Calculated properties

We ran HSE06 (on a learned potential's structures, which DFT didn't relax again where its forces were small, with any size correction from that potential's own relaxations, and in HSE06's lattice) on Hg2NiTeO6 [R-3] (remark: here with no correction for the supercell's size) and found that its V_O hopping barrier E_mig for the easiest percolating pathway at the HSE06 level is 1.51 eV.
We ran r²SCAN on Cr2Mn3Ga [P4/mmm] and found that its volume is 14.4 Å3/atom.
When an orthorhombic La2CoO4(1 1 0) slab [Cmce] is calculated with r²SCAN, the surface energy is 1.01 J m⁻².
We ran HSE06 on CsLaCdS3 [Cmcm] and found that its ΔE_f is -1.64 eV/atom.
We ran r2SCAN+rVV10 on PtTe5 [P2/m] and found that its bulk elastic modulus is 41 GPa.
We ran r²SCAN on MgInGaTe4 [I-4] and found that its theoretical minimum direct energy gap is 1.81 eV.
When an Au(i) center in orthorhombic perovskite YGaO3 is calculated with the study of a defect (r2SCAN, against HSE06's band edges), the defect formation energy (DFE) with E_F at the center of the band gap, under defect-favoring growth conditions is 6.99 eV and the interstitial E_f at E_F = E_g/2 (elemental chemical potential) is 6.99 eV.
When V2SiO5 [P-1] is calculated with HSE06 (remark: the magnetic order is undecided), the maximum on-site magnetic moment is 1.53 μ_B, the magnetisation μ_0M is 0.00 T and the energy by which FM order is favored over the best competing order is -41 meV per magnetic atom.
When 2H-LiNbS2 is calculated with r²SCAN, the bulk elastic modulus is 86 GPa.
We ran r²SCAN on the (20-21) surface of NbFeB [P-62m] and found that its surface energy is 3.16 J m⁻².
We ran r2SCAN+rVV10 on anti-bixbyite Zn3N2 and found that its volume is 11.4 Å3/atom.
We ran r²SCAN on LuGa(BO3)2 [R-3] and found that its net magnetic moment μ is 0.00 μB/atom.
When an AsTeSe2(-1 1 1) slab [P1] is calculated with r2SCAN+rVV10, the surface energy is 0.15 J m⁻².
When zincblende AlN (carriers: electrons) is calculated with HSE06 with spin-orbit coupling where it matters, over all directions, the conduction-band effective mass is 0.37 m0.
When a Cu2GeTe3(0 3 1) slab [Imm2] is calculated with r2SCAN+rVV10, the surface energy is 0.49 J m⁻².
We ran HSE06 on Rb4ThO4 [C2/m] and found that its theoretical band gap is 2.31 eV.
When Mn3Au11 [C2/m] is calculated with r²SCAN, the net magnetic moment μ is 0.00 μB/atom.
We ran r²SCAN on Ca2MoO4 [Pbca] and found that its volume is 13.1 Å3/atom.
When TbNi4As2 [P4_2/mnm] is calculated with r²SCAN, the shear modulus G is 70 GPa and the Young's modulus E is 183 GPa.
We ran DD-r2SCANH on CaO3 [Aea2] and found that its DD-r²SCANH E_g(min. direct) − E_g(fundamental) is 0.00 eV.
When CuGa7Si8O28 [P1] is calculated with r²SCAN, the volume is 10.9 Å3/atom.
In experiments on TaTe2 (C2/m), the band gap is 0 eV (metallic, no gap). When TaTe2 [P-6m2] is calculated with rev-vdW-DF2, the theoretical band gap is 0.00 eV.
We ran r²SCAN on Zr3Ni3N [Fd-3m] and found that its volume is 14.2 Å3/atom.
When Zr4N [Pm-3m] (NM calculation) is calculated with r²SCAN, the ρ is 6.63 g/cm³, the cohesive energy is 6.30 eV/atom and the D(E_F) is 0.816 per eV per atom.